First-principles data

* CoAs (space group Pnma): MACE-MPA-0 (machine-learned potential) enthalpy of formation -0.3 eV/atom [lab value: formation enthalpy -40.6 kJ/mol (298.15 K)]
* PdSeS (space group No. 14): DFT-PBEsol enthalpy of formation -0.3 eV/atom
* Ni3Ti-type HfPd3: DFT-r2SCAN enthalpy of formation -0.9 eV/atom [lab value: formation enthalpy -354 kJ/mol (powder, direct synthesis calorimetry)]
* InGa2AlO6 (space group No. 146): MACE-MPA-0 (machine-learned potential) enthalpy of formation -2.2 eV/atom
* 2H-WS2 (space group P63/mmc), sheet, 1 layer: DFT-r2SCAN (remark: doubtful: it includes the strain energy of another functional's geometry) enthalpy of formation -0.9 eV/atom
* BaSrF2I2 (space group R-3m): PET-MAD-S 1.6 (machine-learned potential) enthalpy of formation -2.9 eV/atom
* VGe2Sb (space group No. 160): DFT-PBE (remark: doubtful: it includes the strain energy of another functional's geometry) enthalpy of formation 0.2 eV/atom
* Sr6N2BiSb (space group No. 225): PBE+D3(BJ) (remark: doubtful: it includes the strain energy of another functional's geometry) enthalpy of formation -1.0 eV/atom
* TaNb5CN2 (space group Cm): DFT-r2SCAN enthalpy of formation -0.9 eV/atom
* Ta2O5 (space group No. 65): PW91 (remark: doubtful: it includes the strain energy of another functional's geometry) enthalpy of formation -2.9 eV/atom [lab value: Ta2O5 (phase not stated): formation enthalpy -2100 kJ/mol (298 K)]
* antifluorite Li2Te: PET-MAD-S 1.6+D3(BJ) (machine-learned potential) enthalpy of formation -1.2 eV/atom [lab value: formation enthalpy -85 kcal/mol (298 K)]
* PTeAsSe2 (space group No. 8): PBE+D3(BJ) enthalpy of formation 0.0 eV/atom
* LaTi2BiO6 (space group No. 25): DFT (LDA) (remark: doubtful: it includes the strain energy of another functional's geometry) enthalpy of formation -2.9 eV/atom
* SbAlSe3 (space group No. 156): DFT-PBEsol (remark: doubtful: it includes the strain energy of another functional's geometry) enthalpy of formation -0.5 eV/atom
* Ga2SeS (space group No. 164): PET-OMAD-S+D3(BJ) (machine-learned potential) enthalpy of formation -0.6 eV/atom
* MgCuSn (space group F-43m): DFT-PBEsol enthalpy of formation -0.2 eV/atom
* MoP2 (space group C2/m): DFT-PBE enthalpy of formation -0.5 eV/atom
* Cs2PtH6 (space group No. 225): PW91 (remark: doubtful: it includes the strain energy of another functional's geometry) enthalpy of formation -0.4 eV/atom
* Mo4S5Se3 (space group No. 6): DFT-r2SCAN (remark: doubtful: it includes the strain energy of another functional's geometry) enthalpy of formation -0.9 eV/atom
* Sb2S3 (space group No. 166), 2D sheet, 1 layer: PBE+D3(BJ) enthalpy of formation -0.3 eV/atom
* InGa3Sb4 (space group No. 38): PET-OMat-S (machine-learned potential) enthalpy of formation -0.1 eV/atom
* Fe4Pt4Ni3Pd (space group No. 1): DFT-PBEsol (remark: doubtful: it includes the strain energy of another functional's geometry) enthalpy of formation -0.1 eV/atom
* CaTi2O5 (space group No. 59): DFT-PBE enthalpy of formation -3.1 eV/atom
* LaYO2I2 (space group No. 74): SevenNet-0+D3(BJ) (machine-learned potential) enthalpy of formation -3.0 eV/atom